First-principles data

compound, space group, measured, functional, volume [Å³/atom]
Mg₆NiRh₅, No. 71, -, r²SCAN, 14.6
CoMn₂FeN₄, No. 82, -, r²SCAN, 10.5
Sc₃Mg₂Zr₂, No. 65, -, r²SCAN, 23.8
Sr₃AlAs₃, No. 62, "Sr3AlAs3 (Cmce): volume = 28.48 Å³/atom (200 K, diffraction)", r2SCAN+rVV10, 27.9
NiAuSe2, P21/m, -, r²SCAN, 20.5
TiNbMo, I4mm, -, r²SCAN, 16.7
K₂InCl₅·H₂O, No. 62, volume = 22.60 Å³/atom (diffraction), r²SCAN, 22.9
BaAsSe₂, No. 5, -, r2SCAN+rVV10, 30.9
Ba₃Hg₂P₄, No. 12, -, r2SCAN+rVV10, 27.4
KAcSnO4, I4mm, -, r²SCAN, 15.4
Na₃AmF₈, No. 139, -, r²SCAN, 12.9
CuInHfS₄, No. 74, -, r²SCAN, 20.6
Cu₆CoO₈, No. 225, -, r2SCAN+U, 12.3
RuCuSn4, I4/mcm, -, r²SCAN, 20.2
Rb₄Cd₃SnBr₁₂, No. 229, -, r2SCAN+rVV10, 33.9
Mg3In3Sn2, Pmmm, -, r²SCAN, 24.0
InTe, No. 160, InTe (Fm-3m): volume = 29.22 Å³/atom (diffraction), r2SCAN+rVV10, 35.8
Mn(N2H5)2(SO4)2, P-1, "volume = 8.91 Å³/atom (120 K, diffraction)", r2SCAN+U+rVV10, 8.7
TiRhPdCu, No. 216, -, r²SCAN, 13.8
MoPd₁₂Ga₃, No. 123, -, r²SCAN, 14.7
K₂Li₂ThS₄, No. 12, -, r²SCAN, 24.4
Fe₃IrPt₄, No. 51, -, r²SCAN, 14.2
Sc₃ZnAl₃Si₂, No. 189, -, r²SCAN, 17.1
YRu₂SiC, No. 63, -, r²SCAN, 14.9